DFT results

Calculations on BP (P63/mmc) with DFT (LDA) yield an average volume per atom of 15.4 Å³/atom. In experiments on BP (F-43m), the volume is 11.77 Å³/atom (diffraction). Calculations on LiMnS2 (R-3m) (-2.25% biaxial strain in the (10-10) plane) with DFT-PBE (remark: not the ground state) yield an average volume per atom of 15.9 Å³/atom. Calculations on Sr2AlTaO6 (P4/mmm) (at 8 GPa) with DFT-r2SCAN yield an average volume per atom of 11.6 Å³/atom. With PET-OMat-S (machine-learned potential), we obtain for LiCuPO4 (R-3) (remark: not the ground state) an average volume per atom of 11.5 Å³/atom. Calculations on orthorhombic InS with DFT-PBEsol yield an average volume per atom of 23.1 Å³/atom. As measured, it has a volume of 23.29 Å³/atom (diffraction). With RPBE, we obtain for La3Si2N3O4 (Immm) an average volume per atom of 12.4 Å³/atom. With PBE+D3(BJ), we obtain for body-centered cubic Na an average volume per atom of 34.1 Å³/atom. As measured, Na (Im-3m) has a volume of 39.49 Å³/atom (293 K, diffraction). With rVV10, we obtain for calcite-type CdCO3 an average volume per atom of 11.9 Å³/atom. In the lab, it shows a volume of 11.39 Å³/atom (diffraction).